Q: What does DFT (r2SCAN) give for Sr2Ca4GeO8 [I4/mmm, No. 139]?
A: The density ρ is 3.981 g/cm^3, the average nearest-neighbour interatomic distance is 2.205 Å, the lattice constant a is 6.794 Å, the cell length c is 9.688 Å, the mean nearest-neighbour (NN) distance of calcium for a coordination number of 6 is 2.433 Å and the mean nearest-neighbour (NN) distance of strontium for a coordination number of 6 is 2.437 Å.

Q: What does DFT (LDA) give for lithium azide [I4/mcm, No. 140] (remark: without LO-TO splitting)?
A: The highest Γ-point phonon frequency is 2139 cm⁻¹.
Experiment gives LiN3 (C2/m) a highest zone-centre phonon of 2092 cm⁻¹ (infrared-active asymmetric azide stretch).

Task: estimate the TM result for Be3MgSeTe3 [R3m, No. 160].
Answer: average volume per atom 23.1 Å^3/atom

Q: What does DFT (r2SCAN) give for Zr3CN [R-3, No. 148]?
A: The electronic density of states near the Fermi level (within about 0.2 eV) is 0.703 states/eV per atom.

Q: What does MS0 give for AgBC4P2N2 [Cmm2, No. 35]?
A: The average volume per atom is 22.5 Å^3/atom.

Task: estimate the vdW-DF-C09 result for NiCu2Zn [P4/mmm, No. 123].
Answer: E_form -0.14 eV atom⁻¹

Q: What does DFT-PBEsol give for FeNi3Al4 [P4/mmm]?
A: The calculated band gap Eg is 0.00 eV.

Task: estimate the hybrid DFT (HSE06) result for HfNi2Si2 [I4/mmm].
Answer: E_form -0.82 eV atom⁻¹